Calculated properties

Formula & Space group & Case & Functional & Remark & Result & experimental value \\
\hline
Na8O12SnTi3 & C2 & - & HSE03 & - & calculated minimum direct band gap 4.423 eV & - \\
vanadium(III) nitride & P6_3/mmc & 9 GPa & LDA & - & DOS at E_F 0.485 states/eV per atom & - \\
high quartz (silicon(IV) oxide) & - & - & vdW-DF-cx & - & calculated minimum direct band gap 5.721 eV & SiO2 (P42/mnm): optical gap 8.75 eV (single crystal, 290 K, optical absorption threshold) \\
tungsten(IV) selenide & - & 2D sheet, with the lattice vectors of WS2 & HSE06@PBE & - & calculated band gap 1.91 eV & - \\
delta-titanium(II) hydride & Fm-3m & - & r2SCAN & doubtful: the cell is unstable against strain in DFT & single-crystal elastic constant C11 92.66 GPa; single-crystal elastic constant C12 177.3 GPa; single-crystal elastic constant C44 -50.02 GPa & - \\
indium orthovanadate & Cmmm & - & PBEsol & - & volume per atom 11.3 Å³ per atom & InVO4 (Cmcm): volume 13.53 Å³/atom (diffraction) \\
ordered AlAs0.5Sb0.5 & R3m & - & SevenNet-l3i5 (machine-learned potential) & without LO-TO splitting & highest optical phonon frequency at Γ 348 cm^-1 & - \\
SnSi2CGe2 & P3m1 & at 8 GPa & PBEsol & - & D_calc 5.786 g/cm^3; ⟨d_NN⟩ 2.289 Å; d_min(C–first shell) 1.816 Å; first-shell C bond distance (max.) 2.218 Å; ΔV/V_0 -16.32 % & - \\
CuZnFeF6 & P42nm & - & PBE+U & - & volume per atom 12.2 Å³ per atom & - \\
tetragonal zirconium(IV) oxide & - & -4.5% equibiaxial strain in (100) & mBJ & - & effective mass of electrons 0.96 m₀ & - \\
Cd3SnSe2Te2 & Pmmm & - & PBE & doubtful: it includes the strain energy of another functional's geometry & E_form -0.42 eV/atom & - \\
Ni3Ag3Sn2 & Pm & +1.6% uniaxial strain along [100], other dimensions held & PBEsol & - & calculated band gap 0.00 eV & - \\
ordered In0.6Ga0.4Sb0.8As0.2 & R3m & - & MACE-MPA-0 (machine-learned potential) & - & volume per atom 32.4 Å³ per atom & - \\
cubic tin(IV) oxide & Pa-3 & - & rigid-ion Morse (force field) & - & volume per atom 11.1 Å³ per atom & SnO2 (P42/mnm): volume 11.92 Å³/atom (diffraction) \\
O4Te3 & Pmmm & 4 GPa & PBE+D3(BJ) & - & unit-cell edge length a 5.402 Å; b-axis length 6.176 Å; c-axis lattice parameter 8.365 Å; D_calc 5.316 g/cm^3; ⟨d_NN⟩ 2.069 Å; d_min(Te–first shell) 1.981 Å & - \\
lithium aluminium oxide & R3m & - & SevenNet-0 (machine-learned potential) & - & volume per atom 9.1 Å³ per atom & LiAlO2 (P41212): volume 10.52 Å³/atom (diffraction) \\
Ag3Sb & Pmmn & - & PBE & - & volume per atom 20.2 Å³ per atom & volume 19.03 Å³/atom (diffraction) \\
AlCoCuNi & F-43m & - & PW91 & not the ground state & net magnetization 0.27 Bohr magnetons per atom & - \\
monoclinic nickel diphosphide & C2/c & +1.6% equibiaxial strain in (100) & PBEsol & - & strain energy 9.272 meV atom⁻¹; mean in-plane stress σ_∥ (positive = tensile) 6.452 GPa & - \\
B3CrTi & Cmcm & - & PBEsol & - & volume per atom 8.6 Å³ per atom & - \\
SnGe3TeSe3 & Pm & +2.4% biaxial strain in the (001) plane & LDA & - & calculated band gap 0.49 eV & - \\
O4TaW & P-6m2 & - & rVV10 & - & E_form -2.20 eV/atom & - \\
cinnabar-type cadmium(II) telluride & P3_121 & - & PET-OMat-S (machine-learned potential) & - & E_form -0.36 eV/atom & CdTe (F-43m): formation enthalpy -0.479 eV/atom (single crystal, 298 K) \\
ordered Sn0.5Si0.5O2 & Cmmm & - & r2SCANh & - & calculated band gap 3.42 eV & - \\